Simulation summary

* cubic AlMn in Pm-3m, sheared by +3% between the [110] and [001] axes: PBE magnetization M 0.92 μ_B/atom
* tetragonal ordered InP0.4As0.4Sb0.2 in I-4m2: PBEsol lowest zone-center optical phonon frequency (negative if imaginary) 33.48 cm⁻¹
* tetragonal LaO4Ta in I-4m2: PBEsol calculated E_gap 2.31 eV
* rhombohedral Li8O6Pb in R-3, -1.6% uniaxial strain parallel to [0001]: WC atomic volume 9.4 Å^3/atom [observed: unstrained Li8O6Pb (R-3): volume 9.24 Å³/atom (diffraction)]
* Ba2LaNbO6 in Fm-3m, on the lattice of Ba2YNbO6: PBE mean nearest-neighbour (NN) spacing 2.210 Å, average nearest-neighbor distance at the 6-coordinate La site 2.293 Å
* hexagonal Al4PS3Sb in P-6m2: PBEsol formation enthalpy -0.37 eV per atom
* trigonal Co2Fe3Ni in P-3m1: MACE-MPA-0 (machine-learned potential) Voigt–Reuss–Hill shear modulus 77.85 GPa, Hill-averaged Young's modulus 205.6 GPa, elastic constant C11 337.4 GPa, elastic constant C12 134.2 GPa, elastic constant C13 99.50 GPa, elastic constant C33 377.6 GPa
* NiAs-type MnSe, under biaxial strain of +2% in the (0001) plane: SevenNet-l3i5 (machine-learned potential) (remark: without LO-TO splitting) highest-frequency Γ mode without LO–TO splitting 208 cm⁻¹
* orthorhombic LaPd in Cmcm, cell parameters taken from LaAu: SCAN calculated E_gap 0.00 eV
* monoclinic AgNaO4Sc2 in C2/m: PBE average nearest-neighbor distance at the 2-coordinate Ag site 2.315 Å
* trigonal Ga2InN3 in P-3m1, -2% uniaxial strain parallel to [11-20]: SCAN calculated lowest direct band-gap energy E_dir 1.455 eV
* rhombohedral AlP in R-3m: r²SCAN density ρ 3.203 g/cm³, mean nearest-neighbour (NN) spacing 2.744 Å, a 2.796 Å, lattice parameter c 13.31 Å, average nearest-neighbor distance at the 12-coordinate P site 2.770 Å [observed: AlP (F-43m): density 2.42 g/cm³]
* antiperovskite CNi3Zn, under biaxial strain of +1% in the (001) plane: PBE density ρ 7.755 g/cm³, mean nearest-neighbour (NN) spacing 2.044 Å, smallest first-neighbour distance of zinc 2.670 Å, longest Zn–neighbour distance in the first coordination sphere 2.692 Å
* MoS2, atomically thin sheet: RPBE ionization energy 5.82 eV
* α-Ga4GeO8, 6 GPa: BLYP calculated lowest direct band-gap energy E_dir 1.887 eV
* monoclinic AsFe3P2Rh3 in Pm, +2.25% uniaxial strain parallel to [010]: PBE magnetization M 0.69 μ_B/atom
* Zr3TiO6Se2 in Pm, at 6 GPa: SCAN harmonic mean of the directional hole effective masses 0.592 m_e
* tetragonal Gd2MoO8Si in I-4, under biaxial strain of +1.5% in the (001) plane: PBEsol largest local spin magnetic moment μ_spin 6.787 μ_B, E(ε) − E(0) 4.649 meV/atom, average in-plane normal stress (+ tensile, − compressive) 4.325 GPa
* MoReS4, atomically thin sheet, biaxial strain ε∥ = -3%: LDA mean nearest-neighbour (NN) spacing 2.361 Å, out-of-plane distance between the outermost atoms 3.363 Å, smallest first-neighbour distance of rhenium 2.352 Å, longest Re–neighbour distance in the first coordination sphere 2.368 Å
* rhombohedral BInP2 in R3: LDA electronic density of states near the Fermi level (within about 0.4 eV) 0.167 states/eV per atom
* tetragonal Mg2O3Zn in I4/mmm, sheared by +3% between the [001] and [110] axes: PBEsol mean nearest-neighbour (NN) spacing 2.105 Å, smallest first-neighbour distance of zinc 2.119 Å, longest Zn–neighbour distance in the first coordination sphere 2.132 Å
* orthorhombic As2FeNi2O8 in Cmce: PBE+U formation enthalpy -1.59 eV per atom
* PtNiAl2 in P21, +1.6% biaxial strain in the (010) plane, other dimensions held: PBEsol mean nearest-neighbour (NN) spacing 2.482 Å, smallest first-neighbour distance of platinum 2.512 Å, longest Pt–neighbour distance in the first coordination sphere 2.990 Å
* H4MnO2BrCl in Cm: MS2 (remark: doubtful: it includes the strain energy of another functional's geometry) formation enthalpy -1.08 eV per atom